First-principles data

Within HSE, W2AlC (P6_3/mmc) is found to have a volume of 13.1 Å³/atom. Within PET-MAD-S 1.6 (machine-learned potential), SrB2S4 (Cccm) is found to have a volume of 19.6 Å³/atom. Experiment gives SrB2S4 (R-3) a volume of 21.93 Å³/atom (diffraction). Ga2SiGeO6 (P31m) (pressurized to 12 GPa) was studied in TPSS, where its volume equals 11.4 Å³/atom. Within SevenNet-l3i5 (machine-learned potential), TaNbMo12 (R-3) (-0.75% biaxial strain in the (0001) plane) is found to have a volume of 16.1 Å³/atom. Y2Zn2Cu (C2/m) was studied in HSE, where its volume equals 21.1 Å³/atom. Within PET-OMat-S (machine-learned potential), RePd2Co (I4/mmm) is found to have a volume of 13.8 Å³/atom. Re3Si2Te6 (P-31c) was studied in r²SCAN, where its volume equals 23.1 Å³/atom. C18H10F2N2O4 (P-1) (pressurized to 1 GPa) was studied in r2SCAN+rVV10, where its volume equals 9.3 Å³/atom. Measurements on C18H10F2N2O4 (P-1) at ambient pressure find a volume of 10.92 Å³/atom (293 K, diffraction). Y4SiO8 (C2/m) (pressurized to 3 GPa) was studied in GGA-PBEsol, where its volume equals 13.2 Å³/atom. Sr2CoAl (R3m) was studied in PET-OMat-S (machine-learned potential), where its volume equals 31.9 Å³/atom. Cd2Zn4S5Te (P3) was studied in r²SCAN, where its volume equals 22.7 Å³/atom. Within r²SCAN, LaHfSbO6 (P312) (under biaxial strain of +1% in the (11-20) plane) is found to have a volume of 14.5 Å³/atom. Ga4Al3PAs6 (R3m) was studied in SevenNet-l3i5+D3(BJ) (machine-learned potential), where its volume equals 22.4 Å³/atom. Within rigid-ion Morse (force field), Mg2ZrTiO6 (R3) (under biaxial strain of +2% in the (11-20) plane) is found to have a volume of 11.3 Å³/atom. Within PET-OMat-S (machine-learned potential), ScTa6Nb2 (P-3m1) (uniaxial strain ε = -2% along [11-20]) is found to have a volume of 18.7 Å³/atom. Within r2SCAN+rVV10, PtMoTe4 (C2/m) is found to have a volume of 26.0 Å³/atom. Within GGA-PBEsol, Li2In2Te3S (C2) is found to have a volume of 29.6 Å³/atom. Within LDA, SbGaSe2Te (R3m) (pressurized to 8 GPa) is found to have a volume of 22.0 Å³/atom. carbon diselenide (CSe2) (Pbcn) (pressurized to 6 GPa) was studied in rVV10, where its volume equals 21.4 Å³/atom. Zr5W3 (P4/mmm) was studied in GGA-PBEsol, where its volume equals 19.3 Å³/atom. Au3Cu (Pmmn) was studied in r²SCAN, where its volume equals 16.2 Å³/atom. In experiments on Au3Cu (Pm-3m), the volume is 15.58 Å³/atom (diffraction). Within r2SCAN+rVV10, C5H4N2O3Se2 (P-1) (at 1.5 GPa) is found to have a volume of 10.7 Å³/atom. Within MACE-MPA-0 (machine-learned potential), IrRuNiSi3 (Pm) is found to have a volume of 12.9 Å³/atom. Within r²SCAN, Ga3AlBSb5 (R3m) (under biaxial strain of +1% in the (0001) plane) is found to have a volume of 27.3 Å³/atom.